Simulation summary

- SiCl2 (space group Pnma): r2SCAN+D3(BJ) lattice constant a 6.539 Å, lattice constant b 3.958 Å, lattice constant c 12.76 Å
- monoclinic BaS<sub>2</sub>(010) surface (space group C2/c, monoclinic), 4.7 Å slab: GGA-PBEsol ionization energy 5.20 eV
- tetragonal Br<sub>5</sub>NiRb<sub>2</sub> (space group I4mm, tetragonal), point defect Ba<sub>Rb</sub>, site fraction 1/8: HSE computed widest gap near the Fermi level 1.310 eV, computed gap between filled and empty levels 0.261 eV, net spin moment of the cell 5 μB, largest spin moment on one atom 1.508 μB
- trigonal AuBiIn<sub>2</sub>Sn(11-20) surface (space group P3m1, trigonal), 9.0 Å slab: r2SCAN+SOC (remark: doubtful: it includes the strain energy of another functional's geometry) surface energy 0.52 J/m2
- rhombohedral NOY<sub>2</sub> (space group R-3m, rhombohedral): HSE density of states within about 0.2 eV of the Fermi level 0.218 states/eV per atom, mean Fermi velocity 8.808 10⁵ m/s
- rhombohedral Al<sub>6</sub>N<sub>5</sub>P (space group R3, rhombohedral): HSE onset of strong absorption (10 per μm) 5.140 eV, reflectance at 589 nm 14.56 %, refractive index at 589 nm 2.234, extinction coefficient at 589 nm 0.000, refractive index at 193 nm 2.710, extinction coefficient at 193 nm 0.763
- monoclinic CsF<sub>5</sub>Rb<sub>4</sub>(100) surface (space group C2/m, monoclinic), 17.4 Å slab: optPBE-vdW (remark: doubtful: it includes the strain energy of another functional's geometry) surface energy 0.58 J/m2
- tetragonal Ge<sub>3</sub>SiSn<sub>2</sub> (space group I-4m2, tetragonal): r²SCAN lattice constant a 4.184 Å, lattice constant c 17.87 Å, density 5.131 g/cm³, mean distance to the nearest neighbour 2.542 Å, shortest distance between two atoms other than H 2.468 Å
- Hg5Zn3Te8 (space group P1), Cd substituting for Zn (site 2 of 3), 1 in 6: TM (remark: doubtful: it includes the strain energy of another functional's geometry) substitution energy -0.03 eV
- Sn5S6 (space group C2/m): GGA-PBEsol shear modulus (Hill average) 12.72 GPa, Young's modulus (Hill average) 32.33 GPa, Poisson's ratio (Hill average) 0.271, longitudinal speed of sound in a polycrystal 2.911 km/s, transverse speed of sound in a polycrystal 1.631 km/s, elastic Debye temperature 185.3 K
- tetragonal AlAs<sub>3</sub>In<sub>3</sub>P (space group P4/mmm, tetragonal): MS1 density of states within about 0.4 eV of the Fermi level 0.431 states/eV per atom
- hexagonal C<sub>2</sub>N<sub>5</sub>Nb<sub>2</sub>W<sub>5</sub> (space group P-6m2, hexagonal): MACE-MPA-0 (machine-learned potential) energy of formation -0.42 eV/atom
- tetragonal Al<sub>3</sub>Ga<sub>2</sub>N<sub>5</sub> (space group I4/mmm, tetragonal): r²SCAN computed band gap 2.63 eV; vs measured: Al0.6Ga0.4N (alloy, wurtzite, P63mc): band gap = 4.72 eV (film, 295 K, optical transmission)
- orthorhombic Co<sub>2</sub>Fe<sub>3</sub>Mn(100) surface (space group Cmmm, orthorhombic), 7.9 Å slab: r²SCAN work function 4.61 eV
- Na<sub>2</sub>O<sub>3</sub>Ti, (001)-oriented film, thickness ≈ 8 Å, Li substituted for the outermost Na: HSE electron affinity 2.05 eV
- Sr4YTe5 (space group I4/m): GGA-PBEsol energy of formation -1.63 eV/atom
- cubic Ba<sub>3</sub>CaO<sub>4</sub> (space group Pm-3m, cubic): HSE volume 19.6 Å³/atom
- PrRh2Si2 (space group I4/mmm, tetragonal): vdW-DF2 net moment 0.45 μB/atom
- monoclinic S<sub>5</sub>SeZn<sub>6</sub> (space group Cm, monoclinic), point defect I<sub>S</sub> (site 3 of 5), site fraction 1/15: HSE computed widest gap near the Fermi level 2.300 eV, computed gap between filled and empty levels 0.000 eV
- monoclinic AlAu<sub>6</sub>Y(010) surface (space group C2/m, monoclinic), 4.3 Å slab: PET-OMAD-S (machine-learned potential) surface energy 1.07 J/m2
- FeCoNi3 (space group Cmcm), (001) surface, 5.2 Å film: HISS (remark: doubtful: the run may have ended in a false, metastable or unconverged electronic or spin state) work function 4.23 eV
- 2H-Te<sub>2</sub>W (space group P6<sub>3</sub>/mmc, hexagonal), point defect Mn<sub>W</sub>, site fraction 1/8: rVV10 net spin moment of the cell 1 μB, largest spin moment on one atom 1.870 μB
- rhombohedral ClSbSe (space group R-3m, rhombohedral), point defect Sn<sub>Sb</sub>, site fraction 1/8: HSE06+D3(BJ) (remark: doubtful: it includes the strain energy of another functional's geometry) substitution energy -0.19 eV
- monoclinic NiPtZn<sub>3</sub> (space group C2/c, monoclinic): r2SCAN+rVV10 energy of formation -0.37 eV/atom
- orthorhombic GeSnTe<sub>3</sub> (space group Ima2, orthorhombic): GGA-PBEsol lattice constant a 4.178 Å, lattice constant b 12.49 Å, lattice constant c 11.87 Å, density 6.159 g/cm³, mean distance to the nearest neighbour 2.842 Å, shortest distance between two atoms 2.795 Å
- YLuZr2Co2Ni2Al2 (space group Pmm2): MACE-MPA-0 (machine-learned potential) volume 17.1 Å³/atom
- rhombohedral IrMgNi<sub>2</sub>O<sub>6</sub> (space group R3, rhombohedral): GGA-PBEsol density of states within about 0.4 eV of the Fermi level 0.561 states/eV per atom, spin polarisation near the Fermi level 21.27 %, largest spin moment on one atom 0.671 μB
- hexagonal B<sub>6</sub>HfV<sub>2</sub>(10-10) surface (space group P6/mmm, hexagonal), 9.1 Å slab: SevenNet-l3i5 (machine-learned potential) surface energy 2.82 J/m2
- hexagonal LaRh<sub>6</sub>SbSi<sub>3</sub> (space group P-6m2, hexagonal), neutral point defect V<sub>Si</sub>, 33 atoms per supercell: r²SCAN mean outward shift of the defect site's first shell of neighbours -0.006 Å, largest shift of a host atom 0.214 Å
- Ca3ZnO4 (space group Pmn21), neutral Zn-on-Ca antisite (site 1 of 2), 32-atom cell: GGA-PBEsol computed widest gap near the Fermi level 2.163 eV, computed gap between filled and empty levels 2.163 eV
- tetragonal As<sub>3</sub>In<sub>4</sub>Sb (space group I-42m, tetragonal), neutral point defect As<sub>Sb</sub>, 32-atom host supercell, chemical potentials taken from the elemental phases: WC (remark: doubtful: it includes the strain energy of another functional's geometry) defect formation energy -0.28 eV
- CuGaTe<sub>2</sub>, (110)-oriented film, around 8 Å in thickness: GGA-PBEsol electron affinity 3.92 eV